First-principles data

We ran r2SCAN on LaAl2Si2 (P-3m1) (+2% biaxial strain in the (0001) plane) (remark: without LO-TO splitting) and found that its top optical phonon is 346 cm⁻¹.
When LaY₂In (P4/mmm) is calculated with PBEsol (remark: without LO-TO splitting), the top optical phonon is 144 cm⁻¹.
We ran PBEsol on Zr₂AgAl (P4/mmm) (uniaxially strained by +1.5% along [110], zero transverse strain) (remark: without LO-TO splitting) and found that its top optical phonon is 295 cm⁻¹.
We ran r2SCAN on MoSi2-type Zr₂Pd (I4/mmm) (+1.5% shear deformation between [110] and [001]) (remark: without LO-TO splitting) and found that its top optical phonon is 231 cm⁻¹.
When Zr2TiPt3GeSi2 (Imm2) (+1.5% shear strain between [010] and [001]) is calculated with r2SCAN (remark: without LO-TO splitting), the top optical phonon is 339 cm⁻¹.
We ran PBEsol on SiN₃Cl (P2₁/m) (remark: without LO-TO splitting) and found that its top optical phonon is 2174 cm⁻¹.
We ran HSE12 on NbPt2 (Fd-3m) (on the lattice of NbCo2) (remark: without LO-TO splitting) and found that its top optical phonon is 511 cm⁻¹.
We ran PBEsol on MgCN2 (P63/mmc) (+4.5% shear strain between [1-100] and [0001]) (remark: without LO-TO splitting) and found that its top optical phonon is 2254 cm⁻¹.
When unstrained In2Si2O7 (C2/m) is measured, the highest zone-centre phonon is 1175 cm⁻¹ (infrared spectroscopy). When thortveitite-type In₂Si₂O₇ (uniaxial [001] strain of -2%) is calculated with PET-MAD-S 1.6 (machine-learned potential) (remark: without LO-TO splitting), the top optical phonon is 1132 cm⁻¹.
When CaS₃ (Aea2) is calculated with PBEsol (remark: without LO-TO splitting), the top optical phonon is 479 cm⁻¹.
We ran HSE06 on BaPBiO6 (P312) (remark: without LO-TO splitting) and found that its top optical phonon is 735 cm⁻¹.
When OsPdAs (F-43m) is calculated with optB88-vdW (remark: without LO-TO splitting), the top optical phonon is 229 cm⁻¹.